DFT results

[r2SCAN+U] CuCrSbO6 (P42nm): crystal density = 6.01 g cm⁻³, energy relative to competing phases = 55 meV/atom
[HSE] SrZnO2 (#62): calculated Eg^dir = 3.85 eV [expt.: SrZnO2 (Pnma): band gap 3.95 eV (nanostructure, optical absorption edge)]
[r²SCAN] A15 V3Ni: maximum local moment m_max = 0.45 μB, Js = 0.00 T, magnitude of the spin polarisation of the Fermi-level density of states = 0.00 %, energy gain of the FM state over the most stable alternative spin configuration = -7 meV per magnetic atom
[B3LYP, of the electrons alone, at long wavelengths] LiAlTe2 (I-42d): birefringence = 0.065, index of refraction = 2.320
[r2SCAN+D4] TiOF (#123): plasma energy (minimum over polarisation directions) = 1.54 eV, ωp,mid/ωp,max (principal values) = 1, solar absorption efficiency of a flat surface = 30 %
[r2SCAN+rVV10] defect chalcopyrite CdGa2Te4 (#82): maximum acousto-optical figure of merit n⁶p²/(ρv³) for longitudinal sound waves = 39.14 10⁻¹⁵ s³/kg, largest Brillouin scattering figure of merit n⁷p²/ρv = 1062 10⁻⁹ m² s/kg, pressure coefficient of the mean refractive index = 29.41 10⁻³ per GPa, largest stress-optical coefficient = 48.2 per TPa
[derived from AMSET without the carriers' screening of phonons (r2SCAN's bands fitted to HSE06's, with spin-orbit coupling), and from the phonons' Boltzmann equation (r2SCAN+rVV10)] MgTe (#216): ZT_max (n-type, T = 600 K, κph scaled from 300 K) = 0.0709
[r²SCAN] Cu2ZnSiTeS3 (#8): max. principal κL (300 K, BTE, r2SCAN) = 6.51 W m⁻¹ K⁻¹
[r²SCAN] CaSiO3 (P21/c): total magnetic moment per atom = 0.00 μB per atom
[r2SCAN+rVV10] half-Heusler ScPtBi: elastic shear modulus = 49 GPa, modulus of elasticity in tension = 129 GPa
[r²SCAN] LaNiSi2 (Cmcm): crystal density = 5.86 g cm⁻³, energy relative to competing phases = -25 meV/atom, E_coh per atom = 5.31 eV atom⁻¹, DOS at the Fermi level = 0.41 per eV per atom
[r2SCANh] CaGa2O4 (#33): εs = 11.2 [expt.: CaGa2O4 (phase not stated): static permittivity 10.6 (ceramic, at microwave frequency, sintered at 1275 C)]
[r2SCANh, of the electrons alone, at long wavelengths] pyrochlore Bi2Sn2O7: birefringence = 0.000, index of refraction = 2.264
[r2SCAN+rVV10] BaSnSb2 (#11): calculated bandgap energy = 0.00 eV
[strained cells' stresses (r2SCAN)] CaV2O6 (#60): AMSET input longitudinal modulus = 182 GPa
[r²SCAN] Na2Pd6B (#225): elastic shear modulus = 35 GPa, modulus of elasticity in tension = 97 GPa
[strained cells' stresses (r2SCAN+rVV10)] Ag2MgSiTe4 (#82): AMSET input longitudinal modulus = 64 GPa
[r²SCAN] Zn2ZrO4 (C2/m): atomic volume = 12.9 A^3/atom
[r²SCAN] (103) Ni4BeZn3 surface (#123), NSP calculation: surface energy σ = 1.88 J m-2
[r²SCAN] Li4MgHg3 (Immm), (100) surface: surface energy σ = 0.63 J m-2
[HSE06+D3] SiTe (#36) (remark: relaxed again to a b axis 6% shorter than its try's): maximum phonon frequency ω_max at Γ (HSE06, no NAC) = 548 cm^-1, relative contribution of the most intense peak to the total infrared intensity at the HSE06 level = 73 %, HSE06 integrated intensity of the strongest infrared band = 182 km/mol per formula unit, total IR intensity per unit volume (HSE06) = 4.70 km/mol per Å³, strongest IR-active phonon frequency from the HSE06 hybrid functional = 323 cm^-1
[r2SCAN+U] HfV2O6 (Pbcn): ΔHf = -2.92 eV atom⁻¹
[r2SCAN+rVV10] CdBe4Te5 (#82), temperature: 300: max. principal κL (300 K, BTE, r2SCAN) = 12.01 W m⁻¹ K⁻¹, κL (avg., isotopically pure, 300 K, r2SCAN-BTE) = 12.72 W m⁻¹ K⁻¹, four-phonon scattering fraction for heat-carrying modes at room temperature from the Boltzmann transport equation with r2SCAN = 7.1 %, Λ50 at room temperature (phonon BTE, r2SCAN) = 191.4 nm, κph,a (300 K, r2SCAN BTE) = 12.01 W m⁻¹ K⁻¹, phonon thermal conductivity along b at room temperature from r²SCAN Boltzmann transport calculations = 12.01 W m⁻¹ K⁻¹
[r2SCAN, at 300 K with vibrations] Cu3Ag (P4/nmm): equilibrium volume at room temperature (r2SCAN + phonons) = 13.15 A^3/atom